compound	symmetry	system	expt.	theory	remark	result
HfGeTe	P4/nmm, no. 129	-	-	HSE06	-	N(E) within ~0.2 eV of E_F 0.141 states/eV per atom
KAgF₂	P6₃/mmc, no. 194	biaxially strained by +3% in the (11-20) plane	-	r2SCAN	-	strain perpendicular to the (11-20) plane -3.925 %
BaLaTe₂	R-3m, no. 166	-	-	SevenNet-0 (machine-learned potential)	-	volume 39.3 Å3/atom
BaHfAs₂O₈	P-3, no. 147	-	-	HSE06	-	computed minimum direct band gap 6.173 eV; reciprocal of the direction-averaged inverse hole effective mass 1.946 m_0
FeMn₃B₂	Fmm2, no. 42	-	-	HSE06	-	N(E) within ~0.2 eV of E_F 0.485 states/eV per atom
Cd₂Zn₃S₂Te₃	R3m, no. 160	pressurized to 1.5 GPa	-	PBEsol	doubtful: the gap is so narrow that the bands may be crossed or inverted	computed energy band gap 0.04 eV
RuIrNi₂Al₄	Pmm2, no. 25	-	-	PBEsol	-	volume 12.6 Å3/atom
CaIn2O4	Cmcm	+0.5% biaxial strain in the (100) plane	unstrained CaIn2O4 (Pnma): band gap = 3.2 eV (powder, approximate, RuO2-loaded photocatalyst)	r²SCAN+D4	-	computed minimum direct band gap 2.428 eV
BaSrFe₄P₂As₂	Amm2, no. 38	-	-	HSE06	-	incompressibility 91 GPa
Be2C3	Pnnm	+3.6% uniaxial strain along [010]	-	LDA	-	min. optical phonon freq. at Γ (imag. as negative) 251.8 cm⁻¹; mean clamped-ion dielectric constant 7.537; isotropically averaged refractive index n(λ → ∞) 2.745
CdCo2P2	I4/mmm	-	-	PBEsol	-	volume 13.0 Å3/atom
zinc-blende PbS	-	-	PbS (Fm-3m): volume = 25.98 Å³/atom (200 K, diffraction)	r2SCAN	-	volume 36.0 Å3/atom
BaCa₃Ag₄Sn₄	C2, no. 5	-	-	MS2	-	N(E) within ~0.4 eV of E_F 0.333 states/eV per atom
MoPd₄	R-3m, no. 166	-	-	PBEsol	-	min. optical phonon freq. at Γ (imag. as negative) 58.10 cm⁻¹
ScRhAu₂	P4/mmm, no. 123	-3% [110] uniaxial strain	-	r2SCAN	-	N(E) within ~0.2 eV of E_F 0.117 states/eV per atom; longitudinal stress in uniaxial tension (+) or compression (−) -5.811 GPa
MgZn₃Zr₄Rh₄	I4mm, no. 107	-2.4% [001] uniaxial strain	-	MS0	-	computed energy band gap 0.00 eV
In₇AlN₄P₄	P3m1, no. 156	-	-	r2SCAN	-	calculated density 5.345 g/cm3; mean NN distance 2.280 Å; cell length a 3.799 Å; lattice constant c 25.12 Å
WFe₃Si₂	P4/mmm, no. 123	+0.75% [100] uniaxial strain	-	SevenNet-0 (machine-learned potential)	-	E_strain 0.205 meV per atom; longitudinal stress in uniaxial tension (+) or compression (−) 0.820 GPa
Th₃P₄	R-3m, no. 166	-	-	PBEsol	-	modulus of rigidity (Hill average) 23.66 GPa; Young's modulus (Voigt–Reuss–Hill average) 64.35 GPa; elastic stiffness constant C11 135.1 GPa; elastic stiffness constant C12 96.85 GPa; elastic stiffness constant C13 76.09 GPa; elastic stiffness constant C33 64.88 GPa
AlBP₂	P3m1, no. 156	pressurized to 2.5 GPa	-	PBEsol	-	computed minimum direct band gap 1.271 eV
ScAu₂Sn	P4/mmm, no. 123	-	-	OFR2	-	ΔH_f -0.53 eV per atom
PtSSe	P3m1	at 6 GPa	-	HSE06+D3(BJ)	-	volume 16.6 Å3/atom
Cd₄Zn₃S₆Se	R3m, no. 160	biaxially strained by -0.5% in the (0001) plane	-	SevenNet-l3i5 (machine-learned potential)	-	E_strain 0.352 meV per atom; avg. in-plane stress (+ = tension) -0.471 GPa
KPF₆	R-3, no. 148	-	KPF6 (Pa-3): volume = 14.32 Å³/atom (diffraction)	MS-B86bl	doubtful	volume 15.6 Å3/atom